Crystal & Symmetry & Case & Functional & Result & measured \\
\hline
cubic Hf3N4 & I-43d & -1% biaxial strain in the (111) plane & DFT (PBE) & length of lattice vector a 6.683 Å; crystal density 13.16 g/cm^3; average nearest-neighbor distance 2.201 Å; shortest center-to-vertex distance in the N coordination polyhedron 2.200 Å; maximum distance from N to its first-shell neighbors 2.602 Å; out-of-plane strain normal to (111) 0.757 % & unstrained Hf3N4 (I-43d): a = 6.702 Å (powder); unstrained Hf3N4 (cubic (c-Hf3N4), I-43d): density 13.06 g/cm³ \\
K$_{2}$CdHgCl$_{6}$ & P4/mmm, #123 & - & DFT (PBEsol) & mean atomic volume 28.1 Å³/atom & - \\
Ga$_{2}$PAs & C2/m, #12 & - & revPBE & mean atomic volume 23.7 Å³/atom & - \\
Ge & I4/mmm, #139 & - & PET-OMAD-S (machine-learned potential) & K$_{0}$ 57 GPa & Ge (phase not stated): bulk modulus 76.8 GPa (single crystal, 73 K, from single-crystal stiffnesses) \\
ScAlBN3 & P3m1 & - & DFT (PBE) & mean atomic volume 10.4 Å³/atom & - \\
Sn$_{2}$S$_{3}$Se & Cm, #8 & +0.75% (100) biaxial strain & r²SCAN+D3(BJ) & mean atomic volume 24.1 Å³/atom & - \\
TiN & - & ε_[001] = +2%, uniaxial & DFT (PBE) & mean atomic volume 9.7 Å³/atom & unstrained TiN (Fm-3m): volume 9.51 Å³/atom (diffraction) \\
W$_{2}$Al & P4$_{2}$/mnm, #136 & - & MACE-MPA-0 (machine-learned potential) & min. optical phonon freq. at Γ (imag. as negative) 24.44 cm⁻¹ & - \\
Tl$_{2}$PdCl$_{4}$ & P4/mmm, #123 & - & MACE-MPA-0 (machine-learned potential) & min. optical phonon freq. at Γ (imag. as negative) 18.24 cm⁻¹ & - \\
Pd$_{3}$NiCu$_{2}$B & Fd$\bar{3}$m, #227 & - & DFT (PBE) & heat of formation -0.14 eV/atom & - \\
Nb$_{2}$N & P$\bar{3}$m1, #164 & - & DFT (PBE) & mean atomic volume 13.8 Å³/atom & - \\
ZrTa2Si6 & C222 & -0.8% biaxial strain in the (010) plane & LAK & mean density of states in a window of roughly ±0.2 eV centred on E$_{F}$ 0.200 states/eV per atom & - \\